First-principles data

| formula | space group | case | theory | remark | result | measured |
|---|---|---|---|---|---|---|
| AlCuPt₂ | Pmmm | - | r²SCAN | - | electronic DOS in a window of about ±0.2 eV centered on the Fermi energy 0.224 states/eV per atom; average Fermi velocity 8.912 10⁵ m/s; E − E(P4/mmm) 10.92 meV per atom | - |
| AlCo₂Si | Fm3̄m | alternating spin-up and spin-down (001) planes | PBEsol | - | largest local spin magnetic moment μ_spin 0.000 Bohr magnetons; energy relative to the ferromagnetically initialized state 15.09 meV per Co atom | - |
| GeLaRu | P4/nmm | - | r²SCAN | - | electronic DOS in a window of about ±0.2 eV centered on the Fermi energy 0.775 states/eV per atom | - |
| As₄Ga₃In₄Sb₃ | R3m | under biaxial strain of -1% in the (0001) plane | r²SCAN | - | strain-induced change in total energy 2.186 meV per atom; avg. in-plane stress (+ = tension) -1.248 GPa | - |
| HfNbCS | P63mc | - | r2SCAN-L | - | electronic DOS in a window of about ±0.4 eV centered on the Fermi energy 0.359 states/eV per atom | - |
| AgLa₄Se₇ | C2/m | - | r²SCAN | - | volume 28.5 A^3/atom | - |
| InSn2Sb3 | Cm | - | HSE06 | doubtful: it includes the strain energy of another functional's geometry | heat of formation 0.08 eV per atom | - |
| Re5Fe | Cmmm | - | PBEsol | doubtful: two programs disagree under PBEsol | electronic DOS in a window of about ±0.2 eV centered on the Fermi energy 0.934 states/eV per atom; largest local spin magnetic moment μ_spin 0.725 Bohr magnetons | - |
| Mo₃Se₂SnTe₆ | P3m1 | - | rev-vdW-DF2 | - | heat of formation -0.23 eV per atom | - |
| GaHf₄Mo | P4/mcc | in the unit cell of Hf₄FeGa | LDA | - | electronic DOS in a window of about ±0.4 eV centered on the Fermi energy 0.999 states/eV per atom | - |
| MoO₁₂W₃ | I4mm | +2.4% uniaxial deformation along [100] | PBE0 | - | computed lowest direct band-gap energy E_dir 2.089 eV; median energy of optical transitions 6.351 eV | - |
| Al₄As₃GaN₂ | I4̄m2 | - | PBEsol | - | frequency of the lowest Γ-point optical mode (negative values denote imaginary frequencies) 64.65 cm⁻¹ | - |
| AgCo₇Ta₄ | R3̄m | - | PBEsol | - | frequency of the lowest Γ-point optical mode (negative values denote imaginary frequencies) -99.76 cm⁻¹ | - |
| Co₄Fe₅Pt | P4/mmm | - | EAM (force field) | doubtful: it relaxed to a cell whose proportions differ from the given one's by over 8% | volume 11.5 A^3/atom | - |
| GaSe (gallium selenide) | I4/mmm | - | PBEsol+D3(BJ) | - | volume 19.2 A^3/atom | GaSe (P63/mmc): volume = 24.24 Å³/atom (diffraction) |
| GeSe2 | I-42d | -1.5% biaxial strain in the (110) plane | HISS | - | computed lowest direct band-gap energy E_dir 3.223 eV | unstrained GeSe2 (P21/c): band gap = 2.74 eV (at an unstated temperature) |
| C₆H₈Al₂O₄ | P1̄ | +2% uniaxial deformation along [001] | LDA | - | computed lowest direct band-gap energy E_dir 3.363 eV | - |
| V7Cu | Im-3m | - | PBEsol | - | electronic DOS in a window of about ±0.2 eV centered on the Fermi energy 1.256 states/eV per atom; Voigt–Reuss–Hill shear modulus 55.74 GPa; Young's modulus (Voigt–Reuss–Hill average) 152.8 GPa; C11 288.2 GPa; C12 150.1 GPa; C44 48.27 GPa | - |
| Fe5Al3 | Cmmm | -1.5% uniaxial strain along [001] | LDA | - | volume 10.7 A^3/atom | - |
| Au₂NiPd₃Sn₈ | Pm | - | HSE06 | - | volume 21.3 A^3/atom | - |
| NiPt₃ | P4/mmm | ε = +1.6% along [001], all other strain components zero | MS-B86bl | - | net magnetization 0.46 Bohr magnetons per atom | - |
| Mn₃P₄ | Immm | - | PBEsol | - | heat of formation -0.03 eV per atom | - |
| AsLa₄Sb₃Sr₄ | Amm2 | - | r²SCAN | - | volume 34.0 A^3/atom | - |
| M'-yttrium tantalate | - | - | HSE06 | - | average electron effective mass 1.64 mₑ | - |